First-principles data

r2SCAN+U gives orthorhombic CuMgCoO4 (Imma, No. 74) an average volume per atom of 10 A^3/atom. r2SCAN+U predicts that trigonal CsFe3(SeO3)2F6 (P-3m1, No. 164) has an average volume per atom of 15 A^3/atom. r²SCAN predicts that monoclinic Ba2NbF8 (Cm, No. 8) has an average volume per atom of 15 A^3/atom. r²SCAN predicts that hexagonal zirconium thallium carbide (P6_3/mmc, No. 194) has an average volume per atom of 19 A^3/atom. r2SCAN+U predicts that rhombohedral BiCr3(BO3)4 (R32, No. 155) has an average volume per atom of 10 A^3/atom. r2SCAN+rVV10 predicts that orthorhombic BaLaAgSe2S (Cmcm, No. 63) has an average volume per atom of 27 A^3/atom. r2SCAN+U gives tetragonal ZnFe5O8 (I-4m2, No. 119) an average volume per atom of 11 A^3/atom. r²SCAN gives tetragonal Sc5Sb4S (I4/mmm, No. 139) an average volume per atom of 24 A^3/atom. r²SCAN gives ZnGaAsS (R3m) an average volume per atom of 21 A^3/atom. r²SCAN gives BiMoO4F (C2/m) an average volume per atom of 18 A^3/atom. r²SCAN gives monoclinic trilead diarsenate (P2_1/c, No. 14) an average volume per atom of 15 A^3/atom. Measurements on it find a volume of 15.04 Å³/atom (diffraction). r2SCAN+rVV10 gives trigonal GeB2O3F2 (P31m, No. 157) an average volume per atom of 10 A^3/atom. r²SCAN gives MgIn2S4 (Fd-3m) an average volume per atom of 22 A^3/atom. In the lab, it shows a volume of 21.80 Å³/atom (diffraction). r²SCAN predicts that tetragonal CaTiO3 (I4/mcm) has an average volume per atom of 11 A^3/atom. Experimentally, it has a volume of 11.76 Å³/atom (298 K, diffraction). r2SCAN+rVV10 gives monoclinic Ag2CdSiTeSe3 (Cm, No. 8) an average volume per atom of 27 A^3/atom. r2SCAN+rVV10 predicts that cubic Ca3AsBr3 (Pm-3m, No. 221) has an average volume per atom of 29 A^3/atom. r2SCAN+U predicts that triclinic Tl2Co(H2P2O7)2·2H2O (P-1, No. 2) has an average volume per atom of 12 A^3/atom. r2SCAN+U predicts that monoclinic ferric phosphate has an average volume per atom of 14 A^3/atom. When FePO4 (P21/c) is measured, the volume is 13.69 Å³/atom (295 K, diffraction). r2SCAN+U gives trigonal Sr3Fe2SnO9 (P-3m1, No. 164) an average volume per atom of 12 A^3/atom. r²SCAN gives trigonal Gd2CF2 (P-3m1, No. 164) an average volume per atom of 15 A^3/atom. r²SCAN gives La2WO6 (Pmn21) an average volume per atom of 15 A^3/atom. Experimentally, La2WO6 (Pmn21) has a volume of 15.04 Å³/atom (298 K, diffraction). r²SCAN predicts that rhombohedral Cu3TeS3Cl (R3m, No. 160) has an average volume per atom of 20 A^3/atom. In the lab, it shows a volume of 20.34 Å³/atom (293 K, diffraction). r²SCAN gives orthorhombic YCuS2 (P2_12_12_1, No. 19) an average volume per atom of 20 A^3/atom. In experiments on YCuS2 (Pnma), the volume is 21.06 Å³/atom (diffraction). r2SCAN+U gives triclinic GeV2O6 (P-1, No. 2) an average volume per atom of 10 A^3/atom. r²SCAN gives monoclinic Ba2Mg3F10 (C2/m, No. 12) an average volume per atom of 13 A^3/atom. r²SCAN gives orthorhombic Ca2MgCrN4 (Pmn2_1, No. 31) an average volume per atom of 14 A^3/atom. r2SCAN+U predicts that cubic double perovskite strontium nickel molybdate has an average volume per atom of 12 A^3/atom. Measurements on Sr2NiMoO6 (I4/m) find a volume of 12.16 Å³/atom (diffraction). r2SCAN+U predicts that NaNdFeWO6 (P21) has an average volume per atom of 12 A^3/atom. r²SCAN predicts that tetragonal BaRh2SnAs (I4mm, No. 107) has an average volume per atom of 23 A^3/atom. r2SCAN+rVV10 predicts that 1T-zirconium(IV) sulfide (P-3m1, No. 164) has an average volume per atom of 23 A^3/atom. r2SCAN+rVV10 predicts that monoclinic GeTeSe (P2_1/m, No. 11) has an average volume per atom of 27 A^3/atom. r²SCAN predicts that orthorhombic LaCrSe3 (Pnma, No. 62) has an average volume per atom of 23 A^3/atom.